crystal & space group & system & experiment & theory & remark & result \\
\hline
Pb4SbAsBr2 & I-4m2 & +3% biaxial strain in the (001) plane & - & PBEsol & - & ΔE vs. the undeformed cell 16.37 meV/atom; avg. in-plane stress (+ = tension) 2.702 GPa \\
Al4NP2As & Pm, monoclinic & - & - & GFN1-xTB (tight binding) & - & lowest ω_opt(Γ) (< 0 if imaginary) 66.70 cm-1 \\
SnNa2MgSe4 & I-4, tetragonal & - & - & PET-OMat-S (machine-learned potential) & doubtful: it relaxed to a cell whose proportions differ from the given one's by over 8% & atomic volume 30.8 Å³ per atom \\
ordered InTe0.5Se0.25S0.25 & R3m, rhombohedral & - & - & HSE06+D3(BJ) & - & calculated band gap 0.85 eV \\
Ga3In3PAs5 & R3, rhombohedral & - & - & r2SCAN & - & cell parameter a 7.141 angstrom; cell parameter along the c axis 20.49 angstrom; crystal density 5.281 g cm⁻³; mean nearest-neighbour distance 2.493 angstrom; distance from phosphorus to the closest atom in its first coordination shell 2.440 angstrom; largest P–ligand distance in the first coordination shell 2.581 angstrom \\
Ga2Cu6Ca & P4/mmm, tetragonal & lattice fixed to that of CaCu6Si2 & - & PBEsol & - & electronic DOS in a window of about ±0.2 eV centered on the Fermi energy 0.350 states/eV per atom \\
HfTiMo2N2 & Pm & +2.25% shear strain between [001] and [010] & - & PBEsol & - & calculated band gap 0.00 eV \\
Al2PtFe & P4/mmm, tetragonal & - & - & r2SCAN & - & θ_D from elastic constants 452.5 K \\
BiGdSO2 & Cm, monoclinic & - & - & HSE06 & - & net spin moment 1.40 μB per atom \\
Ni5CrTi6 & Cmmm, orthorhombic & - & - & HSE06 & - & atomic volume 13.5 Å³ per atom \\
PtFeMnTi & F-43m, cubic & (001) in-plane biaxial strain of +2.25% & - & r2SCAN & doubtful & calculated band gap 0.00 eV \\
CrNi4Se8 & F-43m, cubic & - & - & PET-OMat-S (machine-learned potential) & not the ground state & atomic volume 19.7 Å³ per atom \\
CoZr2Si2 & C2/m, monoclinic & +1.5% [001] uniaxial strain, lateral dimensions fixed & - & r2SCAN & - & electronic DOS in a window of about ±0.2 eV centered on the Fermi energy 0.677 states/eV per atom; ΔE vs. the undeformed cell 3.208 meV/atom; applied uniaxial stress (σ > 0 for tension) 4.320 GPa \\
perovskite TiCdO3 & Pnma, orthorhombic & - & density 6.5 g/cm³ (orthorhombic, 298 K), a = 5.422, b = 7.62, c = 5.307 Å (295 K, neutron powder diffraction, on the paper's own axes) & HSE06 & - & crystal density 6.346 g cm⁻³; mean nearest-neighbour distance 2.016 angstrom; cell parameter a 5.411 angstrom; lattice parameter b 7.607 angstrom; cell parameter along the c axis 5.296 angstrom; mean Cd-site bond distance (CN = 8) 2.464 angstrom \\
W2AlCuO8 & P-3m1, trigonal & - & - & AM05 & - & ΔE_f -1.98 eV/atom \\
Al5PtNi2 & I4/mmm & - & - & HSE06 & - & elastic modulus C33 181.9 GPa; elastic modulus C44 74.48 GPa; isotropic Poisson ratio (VRH) 0.322; longitudinal sound speed in the polycrystalline material 5.849 km/s; polycrystalline transverse sound velocity 2.996 km/s; θ_D from elastic constants 421.9 K \\
NiPt6Co & P4/mmm, tetragonal & - & - & PBEsol & doubtful & E_MCA (positive: easy axis, negative: easy plane) 0.006 meV/atom; MAE per unit volume (positive for easy-axis anisotropy) 0.072 MJ/m³ \\
KAgZnO2 & C2/m & - & - & r2SCAN & - & ΔE_f -1.06 eV/atom \\
Cu5Co & P2/m, monoclinic & lattice fixed to that of AlCu5 & - & r2SCAN & - & electronic DOS in a window of about ±0.2 eV centered on the Fermi energy 0.386 states/eV per atom; spin polarization around the Fermi energy -27.26 %; polycrystalline shear modulus in the Voigt-Reuss-Hill approximation 47.07 GPa; VRH Young's modulus 126.2 GPa; maximum atom-resolved spin moment 1.885 μ_B; isotropic Poisson ratio (VRH) 0.341 \\
V2S5 & P21/m & +0.5% uniaxial strain along [010] & - & r²SCAN+D3(BJ) & - & atomic volume 20.0 Å³ per atom \\
InPt2Ca2 & Immm, orthorhombic & - & - & PET-OMat-S (machine-learned potential) & - & ΔE_f -0.88 eV/atom \\
SnCuAu2 & R3m, rhombohedral & - & - & PBEsol & - & ΔE_f -0.03 eV/atom \\
ordered Cs0.5Rb1.5PI5 & Pmm2, orthorhombic & - & - & PBEsol+D3 & doubtful & conduction-band effective mass 0.56 m₀ \\
Sc4ZnAs4S & R3m, rhombohedral & ε_[11-20] = -1%, uniaxial & - & PBEsol & - & atomic volume 25.9 Å³ per atom \\